Simulation summary

DD-RSH-CAM run on WMoS4 (space group Amm2) finished: calculated smallest direct gap = 2.169 eV [experiment: WMoS4 (alloy, P63/mmc): smallest direct gap = 1.85 eV (photoluminescence)]
hybrid DFT (HSE06) run on CsAlS2 (space group C2/c), -2.25% strain along [010], no Poisson relaxation finished: calculated smallest direct gap = 4.599 eV, hole mass (harmonic mean over directions) = 1.938 m_e, energy relative to the unstrained cell = 1.245 meV/atom, uniaxial stress, positive in tension = -0.525 GPa
r²SCAN+D3(BJ) run on C2N2O6S2 (space group C2/c), at 6 GPa finished: calculated smallest direct gap = 4.078 eV
HSE06+D3(BJ) run on C18H8N4O2 (space group C2/m), +1% uniaxial strain along [100] finished: calculated smallest direct gap = 2.826 eV
mBJ run on Sr5Ge3O8 (space group I4mm) finished: calculated smallest direct gap = 2.387 eV
HSEsol run on SrTiV2O8 (space group P-3m1) finished: calculated smallest direct gap = 3.667 eV
DFT-PBEsol run on Na2Li2TiS2O2 (space group C2/m), pressurized to 4 GPa (remark: doubtful: the gap is so narrow that the bands may be crossed or inverted) finished: calculated smallest direct gap = 0.140 eV
hybrid DFT (HSE06) run on MgZn2SeTe2 (space group P3m1) finished: calculated smallest direct gap = 1.498 eV, hole mass (harmonic mean over directions) = 0.332 m_e
HSEsol run on SnSe2 (space group R-3m) finished: calculated smallest direct gap = 1.164 eV [experiment: SnSe2 (CdI2 type (C6), P-3m1): smallest direct gap = 1.62 eV (direct transition, optical absorption)]
DFT-PBEsol run on SrAgTeCl (space group P4/nmm) finished: calculated smallest direct gap = 1.490 eV
evGW0@r²SCAN run on Sn4ZnSe2Te3 (space group R3m) finished: calculated smallest direct gap = 0.869 eV
DFT (r2SCAN) run on C12H12O4 (space group C2/m), at 4.5 GPa finished: calculated smallest direct gap = 4.618 eV
hybrid DFT (HSE06) run on chalcopyrite CuGaSe2, +0.8% isotropic strain within the (110) plane finished: calculated smallest direct gap = 1.381 eV, median energy of the optical transitions = 5.826 eV, energy relative to the unstrained cell = 1.143 meV/atom, mean in-plane stress, positive in tension = 0.975 GPa [experiment: unstrained CuGaSe2 (chalcopyrite, I-42d): band gap = 1.64 eV (direct)]
DFT (r2SCAN) run on CsInSe3 (space group Cc) finished: calculated smallest direct gap = 2.002 eV
revM11 run on Rb2SrZn2S4 (space group C2/m) finished: calculated smallest direct gap = 8.087 eV
GW (G0W0@r²SCAN) run on SrAg2Te2 (space group P-3m1) finished: calculated smallest direct gap = 1.798 eV